DFT results

P4SeO7 (P-1) (at 6 GPa) was studied in rev-vdW-DF2 (remark: doubtful), where its harmonic average of the effective mass of holes over crystal directions equals 2.245 m_0. Within DFT (PBEsol), rhombohedral aluminium carbide (R-3m, #166) is found to have a harmonic average of the effective mass of holes over crystal directions of 0.727 m_0. FeTi2Ge2 (P4/mbm, #127) was studied in GAM (remark: doubtful: it relaxed to a cell whose proportions differ from the given one's by over 8%), where its magnetic moment per atom equals 0.5 Bohr magnetons per atom. Within DFT (r2SCAN), Ti6CoPt (I4/mmm, #139) (+1% isotropic strain within the (001) plane) is found to have a lattice parameter a of 4.376 Å, a unit-cell parameter c of 13.12 Å, a density of 7.153 g/cm³, an average nearest-neighbor distance of 2.700 Å, a shortest Co nearest-neighbour distance of 2.667 Å and a longest Co–X distance (X = first-shell neighbor) of 2.667 Å. Within DFT (PBEsol), Nb5MoMn4 (P4/mmm, #123) is found to have a density of electronic states g(E) within roughly 0.2 eV on either side of the Fermi level of 0.624 states/eV per atom. Within hybrid DFT (HSE06), Mg2NiO4 (Cmmm, #65) (in the unit cell of Mg2PdO4) is found to have an average nearest-neighbor distance of 1.961 Å and an average nearest-neighbor distance at the 6-coordinate Ni site of 1.905 Å. ordered Ta0.5Nb0.5S2 (R3m, #160) was studied in DFT-LDA, where its E_f equals -1.4 eV/atom. Within DFT (r2SCAN), zinc diphosphide (ZnP2) (Pna21, #33) (pressurized to 10 GPa) is found to have a harmonic average of the effective mass of holes over crystal directions of 0.377 m_0. When ZnP2 (P21/c) at ambient pressure is measured, the hole mass is 4.27 m_e (along a, exciton reflectivity and transmission spectra). Within rev-vdW-DF2, stibnite Sb2S3 (Pnma) (+1.5% uniaxial strain along [001]) is found to have a calculated min. direct gap of 1.235 eV. Measurements on unstrained Sb2S3 (Pnma) find a smallest direct gap of 1.72 eV (single crystal, direct, optical absorption). Sc3AsSeS (Imm2, #44) (-1.5% isotropic strain within the (001) plane) was studied in SCAN, where its density of electronic states g(E) within roughly 0.2 eV on either side of the Fermi level equals 0.432 states/eV per atom. IrPt (I41/amd, #141) (in the unit cell of IrCo) was studied in DFT (PBEsol), where its average nearest-neighbor distance equals 2.561 Å and its average nearest-neighbor distance at the 12-coordinate Pt site equals 2.582 Å. BaTi2HfO6 (P4/mmm, #123) was studied in DFT-LDA (remark: doubtful: it includes the strain energy of another functional's geometry), where its E_f equals -3.2 eV/atom. TiCo5Al4 (P4/mmm, #123) ([110] axis strained uniaxially by +1%) was studied in DFT (PBEsol), where its average transverse strain equals -0.219 %. Mn4FeRu3Ni4Ga4 (P-43m, #215) ([111] axis strained uniaxially by -0.75%) was studied in CHGNet 0.3.0 (machine-learned potential), where its energy difference ΔE with respect to the unstrained lattice equals 0.076 meV per atom and its uniaxial stress σ (positive in tension) equals -0.977 GPa. Within M05-2X, ordered Al2Se2Te0.5S0.5 (Pmm2, #25) (+3% isotropic strain within the (100) plane) is found to have a calculated min. direct gap of 5.479 eV. alpha-SnSe (Pnma) was studied in hybrid DFT (HSE06), where its calculated min. direct gap equals 1.411 eV. Measurements on it find a smallest direct gap of 1.05 eV (orthorhombic layered Pmcn, 300 K, polarised white-light reflection/transmission).